1. hexagonal CaMnS3 (P63mc): MACE-MPA-0 (machine-learned potential) (remark: without LO-TO splitting) maximum zone-center phonon frequency (no LO-TO splitting) 349 cm-1
2. cubic Pr3CdC (Pm-3m): SevenNet-l3i5 (machine-learned potential) (remark: without LO-TO splitting) maximum zone-center phonon frequency (no LO-TO splitting) 182 cm-1
3. β-cobalt aluminide, -0.5% isotropic strain within the (110) plane: EAM (force field) (remark: without LO-TO splitting) maximum zone-center phonon frequency (no LO-TO splitting) 388 cm-1
4. A-type yttrium oxide: DFT (LDA) (remark: without LO-TO splitting) maximum zone-center phonon frequency (no LO-TO splitting) 521 cm-1; vs measured: Y2O3 (Ia-3): highest zone-centre phonon 592 cm⁻¹ (powder, Raman)
5. cubic ordered Mg0.5Zn0.5Sc2O4 (F-43m): SevenNet-l3i5 (machine-learned potential) (remark: without LO-TO splitting) maximum zone-center phonon frequency (no LO-TO splitting) 588 cm-1
6. cubic RbTe2O6 (Fd-3m): DFT-PBE (remark: without LO-TO splitting) maximum zone-center phonon frequency (no LO-TO splitting) 541 cm-1
7. SnGe (C2/m), +4.5% biaxial strain in the (010) plane: GFN1-xTB (tight binding) (remark: without LO-TO splitting) maximum zone-center phonon frequency (no LO-TO splitting) 208 cm-1
8. CsCl-type cesium iodide (Pm-3m): DFT-PBE (remark: without LO-TO splitting) maximum zone-center phonon frequency (no LO-TO splitting) 47 cm-1; vs measured: highest zone-centre phonon 63.71 cm⁻¹ (measured phonon dispersion)
9. D022 tantalum trialuminide (I4/mmm), +1% axial strain in the [001] direction: vdW-DF-C09 (remark: without LO-TO splitting) maximum zone-center phonon frequency (no LO-TO splitting) 366 cm-1
10. trigonal Al3As2Sb (P3m1), -1.5% axial strain in the [0001] direction: DFT-PBEsol (remark: without LO-TO splitting) maximum zone-center phonon frequency (no LO-TO splitting) 373 cm-1
11. ScGaN2 (R-3m): DFT-PBEsol (remark: without LO-TO splitting) maximum zone-center phonon frequency (no LO-TO splitting) 639 cm-1
12. orthorhombic antimony trisulfide (Pnma), +0.75% axial strain in the [010] direction: CHGNet 0.3.0+D3(BJ) (machine-learned potential) (remark: without LO-TO splitting) maximum zone-center phonon frequency (no LO-TO splitting) 237 cm-1